Calculated properties

BaFe2Cl8 (I-4)
functional: r2SCAN+rVV10
net magnetization: 0.00 μ_B/atom

xenotime-type europium orthoarsenate
functional: HSE06+D3
mean atomic volume: 13.4 Å³/atom
measured: volume 13.62 Å³/atom (295 K, diffraction)

Sc3Ni3Al4 (#229)
functional: r²SCAN
mean atomic volume: 16.4 Å³/atom

AcAlF6 (#132)
functional: HSE
theoretical smallest direct band-gap energy Eg,dir: 9.36 eV

CaMgPb (#62)
functional: GGA-PBE
mean atomic volume: 28.4 Å³/atom

SrP2O6 (strontium metaphosphate) (#43)
functional: HSE
net magnetization: 0.00 μ_B/atom

Pt2ThO6 (P21/m)
functional: HSE
theoretical energy band gap: 2.94 eV

Ba2CoPtO6 (#5)
functional: r2SCAN+U
calculated density: 7.21 g/cm³
decomposition energy (negative if stable): 12 meV/atom

Li2BaMg2Ge2 (#166)
functional: HSE
theoretical energy band gap: 0.00 eV

ScZrZn2 (#225)
functional: GGA-PBE
formation enthalpy: -0.31 eV/atom

CuNiO(SO4) (C2/c)
functional: r²SCAN
mean atomic volume: 10.8 Å³/atom

K4SeS2 (#166), gap: G0W0, wavelength: 589, thickness: 500
functional: r2SCAN+rVV10 with independent particles and G0W0's gap
polarization anisotropy of the absorption onset: 0.18 eV
α(589 nm): 0.00 per μm
electronic contribution to the relative permittivity at the independent-particle level: 3.71
Abbe coefficient: 14.4

BaNi3P (#107)
functional: r2SCAN+rVV10
remark: the magnetic order is undecided
net magnetization: 0.10 μ_B/atom

BaFe2Se4 (#87)
functional: r2SCAN+rVV10
net magnetization: 0.00 μ_B/atom

Mg2PdIn (Fm-3m)
functional: GGA-PBE
mean atomic volume: 19.1 Å³/atom

Ni3Pb2S2 (R-3m)
functional: r²SCAN
formation enthalpy: -0.38 eV/atom